[DFT (r2SCAN)] Co2Al2Si in P-3m1, +1% uniaxial strain along [0001]: lowest zone-center optical phonon frequency (negative if imaginary) = 228.9 cm^-1
[PET-OMAD-S (machine-learned potential)] AgMgPtZr in F-43m: polycrystalline longitudinal sound velocity = 4.190 km/s, vt (polycrystal) = 1.899 km/s, θD^el = 245.3 K
[vdW-DF-cx] AlCl6Cs2Li in Fm-3m, (111)-plane biaxial strain: +0.75%: calculated direct gap Eg,dir = 3.830 eV
[GW (G0W0@r2SCAN)] Ga2S3Sb2Se2Te in P1: calculated bandgap energy = 2.16 eV
[PET-OMat-S (machine-learned potential)] CSi7 in Pm: atomic volume = 17.5 A^3/atom
[DFT (r2SCAN)] BeCd2S3 in I-4m2: B0 = 70 GPa
[hybrid DFT (HSE06)] Cd2MgSSe2 in Immm: formation energy = -0.88 eV per atom
[HSE12s+SOC] CN3NbZr3 in Amm2: calculated bandgap energy = 0.00 eV
[hybrid DFT (HSE06)] IrPdSi in F-43m: density of states N(E) averaged over approximately EF ± 0.2 eV = 0.297 states/eV per atom, Fermi velocity averaged over the Fermi surface = 9.989 10⁵ m/s
[r2SCAN+SOC] BaF6Pb in R-3m: formation energy = -2.92 eV per atom
[DFT (PBEsol)] CaO7Si2Sn in C2: me* = 0.45 m₀
[PET-OMAD-S (machine-learned potential)] Ba3Li2Zn in P4/mmm: formation energy = -0.02 eV per atom
[SevenNet-0 (machine-learned potential)] CdPbSe4Sn2 in Pmmm, shear strain of +1.12% between the [100] and [010] directions (remark: without LO-TO splitting): highest-frequency Γ mode without LO–TO splitting = 141 cm^-1
[hybrid DFT (HSE06)] ordered In0.25Ga0.75N in Amm2: calculated direct gap Eg,dir = 1.970 eV [experimental value: In0.25Ga0.75N (alloy, P63mc): band gap 2.55 eV (film, 105 nm, 295 K, optical transmission)]
[DFT (r2SCAN)] Al7As2Sb5 in R3m, uniaxial ε_[11-20] = +2%, ε⊥ = 0: total energy per atom referenced to zero strain = 3.696 meV/atom, uniaxial stress (+ tensile, − compressive) = 2.114 GPa
[HSE06+BSE] θ-Al2O3 in C2/m, +2% (001) biaxial strain, out-of-plane dimension fixed: Eb (lowest direct exciton) = 0.519 eV, excitation energy of the lowest-lying bright excitonic state = 5.887 eV, n at 589 nm including e–h interaction = 1.774 [experimental value: unstrained Al2O3 (R-3c): exciton binding 0.13 eV (from a model of the critical points, by vacuum ultraviolet spectroscopy); unstrained Al2O3 (corundum, R-3c): refractive index 1.765 (at 589.3 nm, average over directions)]